compound, symmetry, case, method, remark, volume [Å³ per atom], lab value
Y2TeSeF2, C2/m, biaxially strained by -0.5% in the (010) plane, PBEsol, -, 22.0, -
Al5N2As3, R3m, -, PBEsol, -, 17.3, -
SrAl4O7 (strontium dialuminate), C2/c, -2% strain applied along the [010] axis, SevenNet-0 (machine-learned potential), -, 13.4, unstrained SrAl4O7 (C2/c): volume 13.03 Å³/atom (diffraction)
MgZn3TeSe3, Pm, -, PET-MAD-S 1.6 (machine-learned potential), -, 25.0, -
Y3Sc2GaN6, P3m1, -, PBEsol, -, 12.4, -
PdSnF6, R-3, biaxially strained by -0.75% in the (0001) plane, PBEsol, doubtful: two programs disagree under PBEsol, 15.8, -
Sn7C, Pm, -, PBEsol, -, 29.1, -
Sc2O2Se, P-3m1, -3% strain applied along the [0001] axis, HSE06, -, 14.1, -
CdMg6S7, R3m, -, PET-MAD-S 1.6+D3(BJ) (machine-learned potential), -, 22.7, -
MgCdZn2O4, I-4m2, biaxially strained by +3% in the (001) plane, MACE-MPA-0 (machine-learned potential), -, 11.4, -
211 MAX phase vanadium aluminum carbide, -, -3% strain applied along the [11-20] axis, HSE06, -, 11.4, -
InAl2P3, Imm2, at 3 GPa, GFN1-xTB (tight binding), -, 22.1, -